DFT results

Crystal, Symmetry, System, Theory, Remark, Result, expt.
InGa2N2As, No. 156, -, PET-OMat-S (machine-learned potential), -, mean atomic volume 16.8 Å³/atom, -
Hf3TiN4, No. 12, (010) in-plane biaxial strain of +1.5%, PW91, -, calculated VBM–CBM gap 0.00 eV, -
Ga2Ir, No. 123, -, DFT-PBE, -, electronic DOS in a window of about ±0.2 eV centered on the Fermi energy 0.451 states/eV per atom, -
InGaN2, Pmn21, -1% biaxial strain in the (001) plane, PBE0@PBE, -, calculated VBM–CBM gap 1.99 eV, "In0.5Ga0.5N (alloy, wurtzite, P63mc): band gap 1.75 eV (film, 295 K, optical absorption)"
TiNbN2, No. 12, (001) in-plane biaxial strain of -3%, DFT-PBEsol, -, maximum first-shell Ti–neighbour separation r_max 2.111 Å; (001) out-of-plane strain 2.687 %, -
MgZn2Te3, No. 156, -, DFT-PBEsol, -, harmonic average of the effective mass of holes over crystal directions 0.232 m0, -
aluminum diboride, No. 191, (0001) in-plane biaxial strain of -1.5%, MACE-MPA-0 (machine-learned potential), -, energy difference ΔE with respect to the unstrained lattice 6.297 meV atom⁻¹; mean in-plane stress (negative in compression) -8.321 GPa, -
TiNbO4, Cmmm, -, DFT-PBEsol, -, electronic DOS in a window of about ±0.2 eV centered on the Fermi energy 0.566 states/eV per atom, -
Cu2CdTiTe4, I-42m, -0.5% uniaxial strain along [110], DFT-PBEsol, -, energy difference ΔE with respect to the unstrained lattice 0.093 meV atom⁻¹; σ_uniaxial (tensile > 0) -0.203 GPa, -
GeSi7, R3m, "-2.25% biaxial strain in the (0001) plane, other dimensions held", DFT-PBEsol, -, energy difference ΔE with respect to the unstrained lattice 15.80 meV atom⁻¹; mean in-plane stress (negative in compression) -5.740 GPa, -
rock-salt strontium sulfide, No. 225, -, PBEsol+D3, -, mean atomic volume 26.2 Å³/atom, volume 27.26 Å³/atom (diffraction)
In3As2Sb, P1, "+2.25% biaxial strain in the (010) plane, other dimensions held", DFT-r2SCAN, -, ⟨d_NN⟩ 2.718 Å; shortest In–neighbor distance in the first coordination shell 2.684 Å; maximum first-shell In–neighbour separation r_max 2.872 Å, -
tungsten trioxide, No. 221, (110) in-plane biaxial strain of -0.8%, PBE+rVV10L, -, energy difference ΔE with respect to the unstrained lattice 2.698 meV atom⁻¹; mean in-plane stress (negative in compression) -3.584 GPa, -
SnSi4Ge5, No. 8, -, DFT-PBE, doubtful, electron effective mass 0.18 m0, -
Ba4Ni3F14, P-62m, -, PBE+U, -, heat of formation -3.38 eV per atom, -
CaZn2NSb, No. 47, -, DFT (LDA), -, electronic DOS in a window of about ±0.2 eV centered on the Fermi energy 0.283 states/eV per atom, -
Ta5WC6, No. 12, -, optB88-vdW, -, heat of formation -0.59 eV per atom, -
WMoS4, -, "atomically thin sheet, in-plane ε_xx = ε_yy = +0.5%", GFN1-xTB (tight binding), without LO-TO splitting, highest-frequency Γ mode without LO–TO splitting 430 cm-1, -
Cd3Zn5, Pmm2, -, DFT-PBEsol, -, electronic DOS in a window of about ±0.2 eV centered on the Fermi energy 0.259 states/eV per atom, -
Ga2InAlP4, No. 156, -, MACE-MPA-0 (machine-learned potential), -, heat of formation -0.40 eV per atom, -
NbWTe4, -, "sheet, +1.5% biaxial strain in its plane", BLYP, -, electronic DOS in a window of about ±0.2 eV centered on the Fermi energy 0.686 states/eV per atom, -
YInN2, P4/mmm, on the lattice of YScN2, PET-MAD-S 1.6 (machine-learned potential), -, bulk modulus 200 GPa, -
In2As2AlP5, R3m, -, PET-OMat-S (machine-learned potential), -, mean atomic volume 23.8 Å³/atom, -
NbTi3O8, No. 12, (001) in-plane biaxial strain of -2.4%, DFT-PBE, -, length of lattice vector a 9.187 Å; b 5.841 Å; lattice parameter c 4.840 Å; crystallographic density D_x 4.661 g/cm3; ⟨d_NN⟩ 1.967 Å; shortest Nb–neighbor distance in the first coordination shell 1.988 Å, -